Computed values

HSEsol predicts that GeTi2O6 in C222 has a calculated band gap of 5.3 eV. HSE06@PBE predicts that YAl4BN6 in P3m1 (at 12 GPa) has a calculated band gap of 4.0 eV. GGA-PBE gives GeNiSi in F-43m, No. 216 (at the lattice parameters of PtNiSi) a magnetic moment of 0.0 μB per atom. GGA-PBEsol predicts that fcc copper (under biaxial strain of -1% in the (001) plane) (remark: doubtful) has a mean in-plane stress, positive in tension of -1.841 GPa. DFT-LDA predicts that Zn2ScAl3O8 in Cm, No. 8 (remark: doubtful: it includes the strain energy of another functional's geometry) has a formation energy of -2.8 eV per atom. PET-OMAD-S (machine-learned potential) predicts that CdZnS2 in R3m, No. 160 (under biaxial strain of -1% in the (0001) plane) has a volume of 22 Å³ per atom. HSE06@PBE predicts that Ga3AlN4 in Pm, No. 6 (under biaxial strain of -1.5% in the (001) plane) has a calculated smallest direct gap of 3.847 eV. Experimentally, Ga3AlN4 (alloy, P63mc) has a band gap of 3.95 eV (film, 106 nm, 300 K, spectroscopic ellipsometry). GGA-PBE gives NaBaTiBiO6 in F-43m, No. 216 a density of 6.190 g/cm³, a mean distance to the nearest neighbour of 2.177 Å, a lattice constant a of 8.196 Å and a mean distance from the Ti site to its 6 nearest neighbours of 1.979 Å. GGA-PBEsol predicts that Hf4CoIr3Sb4 in P-43m, No. 215 (uniaxial strain ∥ [111]: -3%) has a hole mass (harmonic mean over directions) of 0.338 m_e, an energy relative to the unstrained cell of 12.28 meV/atom and a uniaxial stress, positive in tension of -6.586 GPa. PET-MAD-S 1.6 (machine-learned potential) predicts that α-silver orthovanadate (under biaxial strain of +1.5% in the (001) plane) has a volume of 15 Å³ per atom. When unstrained Ag3VO4 (C2/c) is measured, the volume is 14.58 Å³/atom (100 K, diffraction). GGA-PBEsol gives K4ZnP2 in R-3m, No. 166 (under biaxial strain of +3% in the (0001) plane) a lattice constant a of 5.745 Å, a lattice constant c of 25.66 Å, a density of 1.927 g/cm³, a mean distance to the nearest neighbour of 2.824 Å, a shortest distance from Zn to its first shell of neighbours of 2.196 Å and a longest distance from Zn to its first shell of neighbours of 2.196 Å. Experiment gives unstrained K4ZnP2 (R-3m) a = 5.664, c = 26.101 Å (diffraction). PET-OMat-S (machine-learned potential) gives MnS (manganese sulfide) in I-4m2, No. 119 (-2.25% biaxial (001) strain at constant perpendicular cell length) (remark: doubtful) an energy relative to the unstrained cell of 8.071 meV/atom and a mean in-plane stress, positive in tension of -2.500 GPa. GGA-PBEsol predicts that Hf3ZrC2N2 in Pm, No. 6 (uniaxial strain ∥ [001]: -0.5%) has a density of states within about 0.2 eV of the Fermi level of 0.246 states/eV per atom, an energy relative to the unstrained cell of 0.424 meV/atom and a uniaxial stress, positive in tension of -2.259 GPa. rev-vdW-DF2 gives MgOsO3 in R-3, No. 148 a density of states within about 0.2 eV of the Fermi level of 0.643 states/eV per atom. r2SCAN+rVV10 predicts that ZrSi2O6 in C222, No. 21 has an electron effective mass of 0.58 electron masses. GGA-PBE predicts that SiCO4 in C2, No. 5 (remark: doubtful) has a hole mass (harmonic mean over directions) of 4.215 m_e.